Calculated properties

- Zn$_{4}$S$_{3}$Se [P3m1], -2% biaxial strain in the (0001) plane: Stillinger-Weber (force field) total energy per atom referenced to zero strain 6.867 meV atom⁻¹, mean biaxial stress (tension positive) -2.855 GPa
- epsilon-indium monoselenide, -1.6% biaxial strain in the (0001) plane: PBE+D3(BJ) length of lattice vector a 3.973 angstrom, unit-cell edge length c 16.82 angstrom, density ρ 5.598 g/cm³, mean distance to the closest neighbouring atom 2.647 angstrom, shortest In–X distance (X in the first shell) 2.647 angstrom, longest In bond length in the first coordination shell 2.789 angstrom [experiment: unstrained InSe (P-6m2): a = 4.005, c = 16.64 Å (X-ray diffraction); unstrained InSe (phase not stated): density 5.55 g/cm³]
- NaCdHBr$_{2}$ [Pmmm]: GGA-PBEsol lowest q = 0 optical phonon frequency ν$_{opt}$ (minus sign if imaginary) 49.95 cm⁻¹
- PbZnSiS4 [R3m], -1.5% biaxial strain in the (0001) plane: PBE+D3(BJ) length of lattice vector a 3.493 angstrom, unit-cell edge length c 43.04 angstrom, density ρ 4.698 g/cm³, mean distance to the closest neighbouring atom 2.403 angstrom, shortest Zn–X distance (X in the first shell) 2.228 angstrom, longest Zn bond length in the first coordination shell 2.445 angstrom